r2SCAN+rVV10 gives ZrRuTe in F-43m a decomposition energy (negative if stable) of -61 meV atom⁻¹.
r2SCAN meta-GGA predicts that Cu3Nb4O14 in P21/c has an average volume per atom of 11.1 Å3/atom.
r2SCAN meta-GGA predicts that La6Sn2C in Fm-3m has an average volume per atom of 30.0 Å3/atom.
r2SCAN+rVV10 predicts that CuAu-type CuInTe2 (face: (0 0 1)) has an average surface energy of the equilibrium crystal shape of 0.48 J m⁻², a flatness of the Wulff polyhedron of 1.36, a crystal elongation from the Wulff construction of 1, a Wadell sphericity of the Wulff polyhedron of 0.91, a formation energy at a particle size of 5 nm of -0.212 eV per atom and a relative area of the {001} form in the equilibrium morphology of 15 %.
r2SCAN meta-GGA gives TiNb10VB24 in P-3m1 a density of 6.54 g/cm3, a decomposition energy (negative if stable) of 8 meV atom⁻¹, an atomisation energy per atom of 6.96 eV per atom and a Fermi-level density of states of 0.35 per eV per atom.
r2SCAN+U predicts that Sr2FeO3F in P4/nmm has a formation energy of -2.91 eV per atom.
r2SCAN meta-GGA gives the (112) surface of ScAlO3 perovskite in Pnma (against: SiC) an ionization potential (semilocal DFT) of 7.65 eV and an electron affinity χ from a semilocal functional of 2.41 eV.
r2SCAN meta-GGA gives the (10-11) surface of CsSc2ThTe2 in P-3m1 a surface energy σ of 0.06 J m⁻².
r2SCAN meta-GGA gives CsY4Th3As6Te2 in R-3m a shear elastic modulus of 39 GPa and a modulus of elasticity of 97 GPa.
r2SCAN+U predicts that pre-perovskite PbTiO3 in I4/m has a formation energy of -2.54 eV per atom. As measured, PbTiO3 (macedonite, P4mm) has a formation enthalpy of -1198.7 kJ/mol (298.15 K).
r2SCAN+rVV10 predicts that the (201) surface of TeSe5 in C2 has a surface energy σ of 0.24 J m⁻².
r2SCAN meta-GGA predicts that TlLa4AlTiTa4O20 in P-1 has a calculated E_gap of 3.05 eV.
r2SCANh predicts that Tl4Sr8PdUNb10O40 in P4/m has an average volume per atom of 14.6 Å3/atom.
r2SCAN meta-GGA predicts that Ba3Sc2Cr2As2O5 in I4/mmm has a density of 5.52 g/cm3, a decomposition energy (negative if stable) of -15 meV atom⁻¹, an atomisation energy per atom of 5.43 eV per atom and a Fermi-level density of states of 0.32 per eV per atom.
r2SCAN meta-GGA gives Sc3MgCu8 in P3m1 (remark: −2.15 eV on another face) a DFT-r2SCAN adsorption energy of atomic chlorine of -2.88 eV.
r2SCAN meta-GGA gives RbZr2NiIr3PdAl2As2 in P3m1 a formation energy of -0.87 eV per atom.
r2SCAN meta-GGA predicts that Ta2Si3As in Pmma has a calculated E_gap of 0.00 eV.
r2SCAN meta-GGA gives Zr3Co4Ge4 in Immm a shear elastic modulus of 99 GPa and a modulus of elasticity of 244 GPa.
r2SCAN meta-GGA predicts that Ba3MgZn2O6 in P3_112 has a density of 5.45 g/cm3, a decomposition energy (negative if stable) of 31 meV atom⁻¹ and an atomisation energy per atom of 4.76 eV per atom.
G0W0 from r2SCAN gives CsRbSe2 in P-62m a calculated QP gap at the G0W0 level of 3.30 eV.
r2SCAN meta-GGA gives α-Al4SiC4 a bulk modulus K of 180 GPa. In experiments on it, the bulk modulus is 182 GPa (powder, 295 K, energy-dispersive synchrotron X-ray diffraction to 6 GPa).
r2SCAN meta-GGA gives Co4Ga3Ge in R-3m (remark: the magnetic order is undecided) a maximum local magnetic moment of 0.87 Bohr magnetons, a magnetisation μ0M of 0.00 T, an absolute spin polarisation at the Fermi level of 0.00 % and an E(lowest non-FM order) − E(FM) of -3 meV per magnetic atom.
r2SCAN+rVV10 predicts that AlNbCl8 in C2/c has a magnetic moment per atom of 0.00 μB/atom.
r2SCAN meta-GGA gives MnAl30HfO48 in P1 a formation energy of -3.17 eV per atom.